Calculated properties

Pb3MgS2Se2 (space group R3m); r²SCAN; harmonic average of the effective mass of holes over crystal directions: 0.197 m_e
AlGa3P3As (space group Pmm2, #25); HSE06; average volume per atom: 21.0 Å^3/atom
HgSbP (space group P3m1, #156); PET-OMAD-S (machine-learned potential); average volume per atom: 23.2 Å^3/atom
GaBP2 (space group P3m1, #156); PBEsol (remark: without LO-TO splitting); maximum zone-center phonon frequency (no LO-TO splitting): 707 cm⁻¹
AlScY2O6 (space group R-3, #148); PBEsol; formation enthalpy: -3.47 eV atom⁻¹
CdPd2Pt (space group P4/mmm, #123); rev-vdW-DF2; calculated electronic band gap: 0.00 eV
FeP2 (space group Immm, #71); PBEsol; formation enthalpy: -0.38 eV atom⁻¹ [experiment: FeP2 (Pnnm): formation enthalpy = -52.8 kcal/mol (298 K)]
GaCuPt2 (space group P4/mmm, #123); AM05; density of electronic states g(E) within roughly 0.2 eV on either side of the Fermi level: 0.193 states/eV per atom; mean carrier speed at the Fermi energy: 5.673 10⁵ m/s
TiSiC2 (space group P3m1); PBEsol; calculated electronic band gap: 1.02 eV
CoTi2 (space group I4/mmm, #139); N12; density of electronic states g(E) within roughly 0.2 eV on either side of the Fermi level: 0.947 states/eV per atom; mean carrier speed at the Fermi energy: 2.690 10⁵ m/s; spin polarization near E_F: 4.82 %; max. atomic spin moment m_s: 0.374 μB
In4PTe3 (space group Pm-3m, #221); PET-OMAD-S (machine-learned potential); formation enthalpy: -0.16 eV atom⁻¹
Zr3S2Se4 (space group R3, #146), P = 1 GPa; HSE06+D3; calculated E_g^dir: 1.836 eV
Sc3S2 (space group R-3m), +1.2% uniaxial strain along [0001]; LDA; calculated electronic band gap: 0.00 eV
ScZn2NO2 (space group Cmc21, #36), at the lattice parameters of Zn2GaNO2; PBEsol; lowest zone-center optical phonon frequency (negative if imaginary): 99.10 cm⁻¹
stannite SnCoCu2Se4; PBEsol; average volume per atom: 21.7 Å^3/atom [experiment: volume = 22.72 Å³/atom (diffraction)]
AlTiW2 (space group P42/mmc, #131); SCAN; density of electronic states g(E) within roughly 0.2 eV on either side of the Fermi level: 1.023 states/eV per atom